Simulation summary

According to PBE+D3(BJ)-ATM, Ag3Li [P63/mmc, no. 194] ((0001) plane strained biaxially by +3%) has a mean atomic volume of 16.8 Å^3/atom. At the PBE+D3 level, NaCl-type potassium bromide shows a mean atomic volume of 37.3 Å^3/atom. In experiments on it, the volume is 35.94 Å³/atom (diffraction). At the DFT (PBE) level, ordered ZnSe0.5Te0.5 [P3m1, no. 156] shows a mean atomic volume of 26.5 Å^3/atom. According to revPBE, NiCo2Si6 [I4/mmm, no. 139] has a mean atomic volume of 13.2 Å^3/atom. According to rev-vdW-DF2, GeIn3SbSe7 [P3m1, no. 156] has a mean atomic volume of 26.1 Å^3/atom. According to r2SCAN meta-GGA, cadmoselite (cadmium(II) selenide) has a mean atomic volume of 28.9 Å^3/atom. Experiment gives it a volume of 28.05 Å³/atom (diffraction). According to DFT (PBE), B2Al2P3As [Amm2, no. 38] has a mean atomic volume of 16.6 Å^3/atom. According to DFT (PBEsol), SnCd2Pb2Te5 [R3m, no. 160] ((0001) plane strained biaxially by +0.75%) has a mean atomic volume of 30.4 Å^3/atom. According to DFT-LDA, NbLuSe4 [P-6m2, no. 187] has a mean atomic volume of 22.4 Å^3/atom. At the SevenNet-0 (machine-learned potential) level, Sb2S2Te [I4/mmm, no. 139] (under 1 GPa pressure) shows a mean atomic volume of 24.9 Å^3/atom. At the PBE+D3(BJ) level, CdSnO2 [P4mm, no. 99] (under 6 GPa pressure) shows a mean atomic volume of 14.8 Å^3/atom. According to PET-OMAD-S (machine-learned potential), GaAgLa2Sb4 [P-4m2, no. 115] (remark: doubtful: it relaxed to a cell whose proportions differ from the given one's by over 8%) has a mean atomic volume of 25.4 Å^3/atom. According to PET-OMAD-S (machine-learned potential), ScYSi2O7 [C2, no. 5] has a mean atomic volume of 12.1 Å^3/atom. According to DFT (PBEsol), GeSi2 [Cm, no. 8] (-2% uniaxial deformation along [100]) has a mean atomic volume of 20.7 Å^3/atom. At the PET-MAD-S 1.6+D3(BJ) (machine-learned potential) level, Mo4S3Se4Te [Cm, no. 8] (+1.6% uniaxial deformation along [010]) shows a mean atomic volume of 20.4 Å^3/atom. According to DFT (PBE), Al5Cu3 [Pmm2, no. 25] (-2.25% uniaxial deformation along [001]) has a mean atomic volume of 14.4 Å^3/atom. At the PET-OMat-S (machine-learned potential) level, Zr10Ge7 [P-31m] shows a mean atomic volume of 19.7 Å^3/atom. According to SevenNet-l3i5 (machine-learned potential), ZnSO4 [F-43m] (at 1.5 GPa) has a mean atomic volume of 19.8 Å^3/atom. When ZnSO4 (Pnma) at ambient pressure is measured, the volume is 11.48 Å³/atom (diffraction). According to DFT (PBE), ScGa2AlN4 [P-42m] has a mean atomic volume of 12.2 Å^3/atom. At the PET-MAD-S 1.6 (machine-learned potential) level, Bi3As5 [R3m] (at 3 GPa) (remark: doubtful: it relaxed to a cell whose proportions differ from the given one's by over 8%) shows a mean atomic volume of 25.9 Å^3/atom. According to DFT (PBEsol), Mo2Hf2CN [Cmmm, no. 65] ((010) plane strained biaxially by +1%) has a mean atomic volume of 13.9 Å^3/atom. At the PET-OMat-S (machine-learned potential) level, tetragonal TlSe [I4/mcm] shows a mean atomic volume of 30.4 Å^3/atom. In experiments on it, the volume is 28.02 Å³/atom (diffraction). At the DFT (PBEsol) level, Al2NiCo [P21, no. 4] (-2% uniaxial deformation along [100]) shows a mean atomic volume of 11.8 Å^3/atom. According to PBE+D3(BJ), W3MoSe2Te6 [Pm] (-1% biaxial strain in the (001) plane) has a mean atomic volume of 23.4 Å^3/atom.